davemaoite (calcium metasilicate) (Pm-3m, cubic), Y on the Ca site, 12.5% Y substitution
functional: TASK
remark: doubtful
net spin magnetic moment per cell: 0.333 μB
highest spin moment of any atom: 0.224 μB

Ti$_5$In$_2$Sb (I4/mmm, tetragonal), (100)-oriented surface, 10.4-Å-thick slab
functional: r2SCAN
WF: 4.1 eV

Rb$_2$CdSnTe$_4$ (I-42m, tetragonal), (100)-oriented surface, 8.8-Å-thick slab
functional: HSE06
IP: 5.9 eV

ordered Ga$_{0.25}$Al$_{0.75}$P$_{0.5}$As$_{0.5}$ (P3m1, trigonal), (11-20)-oriented surface, 9.8-Å-thick slab
functional: LDA
IP: 5.5 eV

LiPbTeF (P4/nmm, tetragonal)
functional: HSE06
a-axis length: 4.273 Å
c-axis length: 9.646 Å
crystal density: 6.803 g/cm^3
mean distance to the closest neighbouring atom: 2.669 Å
mean Li–neighbor distance (8 nearest neighbors): 2.892 Å

HfMnIr$_2$ (Fm-3m, cubic), (110)-oriented surface, 6.7-Å-thick slab
functional: r2SCAN
surface energy γ: 2.2 J m⁻²

CdZn3S4 (P-4m2), As substituting for S (next to 2 Cd and 2 Zn), 25% As
functional: rSCAN
calculated widest DOS gap near the Fermi level E$_F$: 0.517 eV
calculated E$_{LUMO}$ − E$_{HOMO}$: 0.000 eV
experimental value: Cd0.25Zn0.75S (alloy, P63mc): band gap = 3.2 eV (film, optical absorption)

K$_3$AlO$_3$ (C2/m, monoclinic), Ge on the Al site, sublattice concentration 1/4
functional: HSE06
ΔE$_{sub}$: 4.5 eV

MgTiAu$_4$ (P4/mmm, tetragonal), (110)-oriented surface, 7.2-Å-thick slab
functional: HSE12s
N(E) within ~0.2 eV of E$_F$: 0.560 states/eV per atom

Au$_9$AgIn$_2$ (P4/mmm, tetragonal)
functional: HSE06
N(E) within ~0.4 eV of E$_F$: 0.260 states/eV per atom

Hf$_2$TiS$_2$Se$_4$ (P-1, triclinic)
functional: HSE06+D3(BJ)
calculated E$_{gap}$: 0.8 eV

MoRh3Zn2 (P4/mmm)
functional: LDA (VWN)
N(E) within ~0.2 eV of E$_F$: 0.628 states/eV per atom

ordered In$_{0.5}$Ga$_{0.5}$BAs$_2$ (P1, triclinic), (010)-oriented surface, 9.2-Å-thick slab
functional: PBEsol
IP: 5.0 eV

Mg14CuAl (P-6m2), neutral Al-on-Mg antisite (next to 1 Al, 1 Cu and 10 Mg), 48-atom cell, from the pure elements
functional: SG4
remark: doubtful: it includes the strain energy of another functional's geometry
defect formation energy: 0.1 eV

Hf$_2$MnPd$_9$ (P4/mmm, tetragonal), neutral Mn-on-Hf antisite, periodic cell with 24 atoms
functional: r2SCAN
mean outward NN displacement Δr around the defect: -0.004 Å
maximum host-atom displacement Δr$_{max}$: 0.067 Å

CoAl$_2$S$_4$ (I4$_1$/amd, tetragonal), Ge on the Al site, sublattice concentration 1/8
functional: LDA
remark: not the ground state
net spin magnetic moment per cell: 11 μB
highest spin moment of any atom: 2.031 μB

Nb$_4$RhPt$_3$ (P4/mmm, tetragonal), (110)-oriented surface, 7.9-Å-thick slab
functional: HSE06
N(E) within ~0.2 eV of E$_F$: 0.820 states/eV per atom

Sc$_4$Ru$_3$Pd (P4/mmm, tetragonal), neutral Pd vacancy, periodic cell with 32 atoms
functional: PBEsol
N(E) within ~0.4 eV of E$_F$: 0.612 states/eV per atom

CaMgAuIn (Cmc21)
functional: PBEsol
N(E) within ~0.2 eV of E$_F$: 0.431 states/eV per atom
Hill-averaged shear modulus G$_H$: 23.54 GPa
Hill-averaged Young's modulus: 62.14 GPa
Poisson's ratio from the Hill-averaged bulk and shear moduli: 0.320
polycrystalline longitudinal sound velocity: 3.613 km s⁻¹
polycrystalline shear wave velocity: 1.859 km s⁻¹

Mo2AsP (P-6m2), Mn substituting for Mo, 1 in 18
functional: SevenNet-l3i5 (machine-learned potential)
ΔE$_{sub}$: 0.5 eV

Zr$_3$Fe$_2$Au, (101)-oriented film, thickness ≈ 9 Å, indices referred to the ordered cell, Mn substituted for the outermost Fe
functional: r2SCAN
total magnetic moment per atom: 0.5 μB per atom

ordered In$_{0.25}$Ga$_{0.75}$Te$_{0.25}$Se$_{0.75}$ (Cm, monoclinic), 2D form, number of layers: 2
functional: LDA
conduction-band effective mass: 0.13 mₑ

TaZn$_3$ (P6$_3$/mmc, hexagonal), Mn on the Ta site (site 2 of 2), sublattice concentration 1/12
functional: PBEsol
ΔE$_{sub}$: 0.7 eV

ilmenite-type LN, Sb on the Nb site, sublattice concentration 1/8
functional: PBEsol+DMFT
max. long-lived d moment (PM state): 0.062 μB
largest instantaneous d-electron local moment: 1.366 μB

Sc$_4$AuSeS$_2$ (P2/m, monoclinic), neutral Au vacancy, supercell size: 32 atoms, reference: pure elements
functional: PET-MAD-S 1.6 (machine-learned potential)
defect formation energy: 1.6 eV

MgSc2B6, (10-10) film, about 14 Å thick ({11-20} on the underlying hexagonal axes), with Zr for the outermost Sc
functional: r2SCAN
WF: 3.8 eV

Zr$_6$MnSi$_2$ (P-62m, hexagonal)
functional: LDA
N(E) within ~0.4 eV of E$_F$: 1.075 states/eV per atom

ordered In$_{0.4}$Ga$_{0.6}$N (I-4m2, tetragonal), neutral Cu interstitial, supercell size: 50 atoms, reference: pure elements
functional: BEEF-vdW
remark: doubtful: it includes the strain energy of another functional's geometry
defect formation energy: 4.2 eV

LaIrGeN, (100)-oriented film, thickness ≈ 10 Å, indices referred to the ordered cell, Co substituted for the outermost Ir
functional: PBEsol
mean distance to the closest neighbouring atom: 2.124 Å
thickness between the outermost atoms: 8.268 Å
d$_{NN}$ between a substituted site and the rest of the film: 2.315 Å

Ni$_2$AgAl$_3$ (P3m1, trigonal), (11-20)-oriented surface, 6.9-Å-thick slab
functional: r2SCAN
surface energy γ: 1.4 J m⁻²

TaNb2Se3 (R32)
functional: PBEsol
N(E) within ~0.4 eV of E$_F$: 0.679 states/eV per atom
Hill-averaged shear modulus G$_H$: 84.12 GPa
Hill-averaged Young's modulus: 216.8 GPa
largest normal-mode wavenumber at the simulation cell's Brillouin-zone center: 269.6 cm^-1
Poisson's ratio from the Hill-averaged bulk and shear moduli: 0.289
polycrystalline longitudinal sound velocity: 5.405 km s⁻¹

Ag$_4$Hg$_2$SeSI$_4$ (Cm, monoclinic)
functional: evGW@r2SCAN
calculated E$_{gap}$: 2.9 eV